When CuCd(SeO3)2 [#14] is calculated with r2SCAN, the m_spin(Cu) is 0.68 μ_B.
When BiCu3O2(SeO3)2Cl [#59] is calculated with RPBE, the m_spin(Cu) is 0.58 μ_B.
We ran BLYP on perovskite KCuF3 [#140] and found that its m_spin(Cu) is 0.60 μ_B. In experiments on it, the ordered moment is 0.54 μB (tetragonal polytype, I4/mcm, for Cu).
When BaCuB2O5 [#5] is calculated with LDA, the m_spin(Cu) is 0.57 μ_B.
When CuAl2O4 spinel is calculated with HSE06+D3, the m_spin(Cu) is 0.78 μ_B.
We ran B3LYP on orthorhombic CuGeO3 [#51] and found that its m_spin(Cu) is 0.73 μ_B.
We ran vdW-DF2 on chalcanthite (CuSO4·5H2O) and found that its m_spin(Cu) is 0.69 μ_B.
We ran PBE0 on Ba2YCu4O8 [Cmmm] and found that its m_spin(Cu) is 0.68 μ_B.
We ran rVV10 on tenorite (CuO) and found that its m_spin(Cu) is 0.00 μ_B. In the lab, it shows an ordered moment of 0.64 μB (for Cu).
We ran PBE on CaCuP2O7 [#14] and found that its m_spin(Cu) is 0.64 μ_B.
When Ba2YCu3O7 [Pmmm] is calculated with r2SCAN+rVV10, the m_spin(Cu) is 0.40 μ_B.